With DFT-r2SCAN, we obtain for sodium lutetium sulfide (NaLuS₂) (C2/m) a density ρ of 5.14 g/cm3, a decomposition energy ΔE_d (compound minus competing phases) of 32 meV atom⁻¹ and a cohesive energy of the solid of 4.90 eV per atom. With DFT-r2SCAN, we obtain for AlNaK₂H₆ (Fm3̄m) a calculated bandgap of 3.08 eV. Calculations on cerium disilicide (CeSi₂) (P6/mmm) with BEEF-vdW yield a magnetic moment of 0.00 μ_B/atom. When MgHg2 (I4/mmm) is measured, the volume is 21.60 Å³/atom (diffraction) and the formation enthalpy is -60.5 kJ/mol (298 K, Knudsen effusion mass spectrometry). Calculations on MgHg2 (I4/mmm) (compare: mixture) with RPBE yield a V_RPBE of 24.10 Å³ per atom and a RPBE enthalpy of formation ΔH_f at 0 K of 0.076 eV per atom. In the lab, Fe3Al (Fm-3m) shows a band gap of 0 eV (metallic, no gap). Calculations on Fe3Al (P63/mmc) with DFT-PBE yield a calculated bandgap of 0.00 eV. Calculations on BaPbAs₂O₈ (P321) with DFT-r2SCAN yield a formation energy from the elements of -1.64 eV per atom. With r²SCAN+rVV10, we obtain for chromium(III) arsenite (CrAsO₃) (P3̄1c) a magnetic moment of 0.00 μ_B/atom. Calculations on Al₂MnBeO₆ (P2₁) with r²SCAN+U yield a shear elastic modulus of 150 GPa and an elastic modulus of 370 GPa. Calculations on Pr2O2Te (I4/mmm) with DFT-PBE yield a density ρ of 6.61 g/cm3 and a decomposition energy ΔE_d (compound minus competing phases) of -152 meV atom⁻¹. With DFT-HSE06, we obtain for AcRa₂SbO₆ (P6₃mc) a calculated smallest direct band-gap energy E_g,dir of 4.29 eV, a density ρ of 7.80 g/cm3 and a decomposition energy ΔE_d (compound minus competing phases) of 90 meV atom⁻¹. Calculations on MnInO3 (P63cm) with r²SCAN+U yield a calculated smallest direct band-gap energy E_g,dir of 1.18 eV. With r²SCAN+rVV10, we obtain for (C₆H₂O₂Cl₂)(Cl₂) (P1̄) a formation energy from the elements of -0.23 eV per atom. In experiments on BeNa2SiO4 (Pca21), the volume is 10.51 Å³/atom (diffraction). With the RPA on the volume (on PBEsol's orbitals), we obtain for BeNa₂SiO₄ (I4̄) a RPA equilibrium volume of 10.59 Å³ per atom. With DFT-PBE, we obtain for cesium hexabromopalladate (Cs₂PdBr₆) (Fm3̄m) a density ρ of 4.23 g/cm3, a decomposition energy ΔE_d (compound minus competing phases) of -47 meV atom⁻¹ and a cohesive energy of the solid of 2.52 eV per atom. With r²SCAN+rVV10, we obtain for strontium nitride fluoride (Sr₂NF) (R3̄m) a formation energy from the elements of -2.13 eV per atom. With DFT-PBE, we obtain for MnSrGe (P4/nmm) a magnetic moment of 0.00 μ_B/atom. Calculations on full-Heusler AlTaFe₂ with DFT-PBE yield a shear elastic modulus of 140 GPa and an elastic modulus of 347 GPa. Calculations on Co₂CsF₇ (Pmc2₁) with r²SCAN+U yield a magnetic moment of 0.00 μ_B/atom. With DFT-r2SCAN, we obtain for Zn₁₄Co₃La₂ (R3̄m) a maximum local magnetic moment of 1.60 μB, a magnetization of 0.00 T, an absolute value of the spin polarization at E_F of 0.0 % and an energy advantage of parallel spin alignment over the best alternative arrangement of -16 meV per magnetic atom. With DFT-r2SCAN, we obtain for V₃AlMgN₅ (P3m1) a density ρ of 5.28 g/cm3, a decomposition energy ΔE_d (compound minus competing phases) of 83 meV atom⁻¹, a cohesive energy of the solid of 5.59 eV per atom and a DOS at E_F of 0.34 per eV per atom. When Fe2O3 (hematite, R-3c) is measured, the density is 5200 kg/m³ (293 K). Calculations on Fe2O3 (P42/m) with r²SCAN+U yield a density ρ of 3.33 g/cm3 and a decomposition energy ΔE_d (compound minus competing phases) of 137 meV atom⁻¹. Calculations on GaCd₃Sb₃ (P2₁/c) with r²SCAN+rVV10 yield a cell volume per atom of 29.0 Å³ per atom. Calculations on FeBiSr₂O₆ (P2₁/c) with r²SCAN+U yield a magnetic moment of 0.00 μ_B/atom. With r²SCAN+rVV10, we obtain for CrSCl (F-43m) a calculated smallest direct band-gap energy E_g,dir of 1.68 eV. With DFT-PBE, we obtain for GaPd₃ (I4/mmm) a B_0 of 159 GPa. With DFT-r2SCAN, we obtain for Mo3Se2I2 (R3) a formation energy from the elements of -0.48 eV per atom. Calculations on TlTe₂ (Immm) with r²SCAN+rVV10 yield a magnetic moment of 0.00 μ_B/atom. With DD-RSH-CAM with spin-orbit coupling, we obtain for indium telluride chloride (InTeCl) (P2₁/c) a calculated bandgap of 2.87 eV. With r²SCAN+rVV10, we obtain for Cd₂RaP₂ (I4/mmm) a formation energy from the elements of -0.65 eV per atom. Calculations on Cs2K2NiO4 (Pmmn) with DFT-r2SCAN yield a formation energy from the elements of -1.22 eV per atom. With DFT-PBE, we obtain for Sc2CoNi (Fm-3m) a density ρ of 5.55 g/cm3, a decomposition energy ΔE_d (compound minus competing phases) of 8 meV atom⁻¹, a cohesive energy of the solid of 4.93 eV per atom and a DOS at E_F of 0.72 per eV per atom. Calculations on Cr2SnO6 (P42/mnm) with DFT-PBE yield a formation energy from the elements of -1.74 eV per atom.